Computed values

With PBEsol, we obtain for a (110)-oriented Al2CoNi2Pt surface in P4mm (4.0 Å film) a γ_surf of 1.9 J/m^2.
Calculations on TlCuBiCl6 in C2 with HSE06 yield a heat of formation of -0.9 eV/atom.
With PBEsol, we obtain for a (110)-oriented AuCuNi2 surface in P4mm (3.8 Å film) (remark: doubtful) a total magnetic moment per atom of 0.3 Bohr magnetons per atom.
Calculations on a Sn substitutional on Sb (site 1 of 4) in Al7AsP2Sb4 in R3m (1 in 16) with r²SCAN yield a unit cell dimension a of 4.165 Å, a length of lattice vector c of 72.10 Å, an average bond length at the dopant site (4 nearest neighbors) of 2.626 Å and a relative change in volume per atom of -0.048 %.
With r²SCAN, we obtain for Ge substituting for As (site 2 of 4) in BaIn2As2 in P2/m (1 in 16) a unit cell dimension a of 10.32 Å, a lattice constant b of 4.353 Å, a length of lattice vector c of 13.47 Å, an average bond length at the dopant site (3 nearest neighbors) of 2.663 Å and a relative change in volume per atom of 0.209 %.
With HSE06, we obtain for Al3Fe4Si in P4/mmm a density of states within about 0.2 eV of the Fermi energy of 0.149 states/eV per atom, a spin polarization near the Fermi level of -6.73 % and a maximum site-projected spin moment of 1.192 Bohr magnetons.
Calculations on Mg2Sr3 in P4/mmm with HSE06 yield a computed electronic band gap of 0.0 eV.
With PET-OMat-S (machine-learned potential), we obtain for B2CoFe2 in P4/mbm a heat of formation of -0.3 eV/atom.
Calculations on Be substituting for Mg (6-fold site) in Mg2PdO4 in Imma (1 in 16) with r²SCAN yield a unit cell dimension a of 5.886 Å, a lattice constant b of 6.019 Å, a length of lattice vector c of 8.485 Å, an average bond length at the dopant site (6 nearest neighbors) of 1.903 Å and a relative change in volume per atom of -1.492 %.
Calculations on a neutral Sc interstitial in Sc2S3 in R-3 (30-atom cell) with r²SCAN yield a max. displacement of host atoms of 0.243 Å.
Calculations on AlFrGe in P4/nmm with PBEsol yield a volume per atom of 30 Å3/atom.
With PBEsol+SOC, we obtain for inverse Heusler CoGaMn2 in F-43m (remark: doubtful) a total magnetic moment per atom of 0.5 Bohr magnetons per atom. As measured, it has a saturation moment per atom of 0.525 μB (5 K, magnetometry).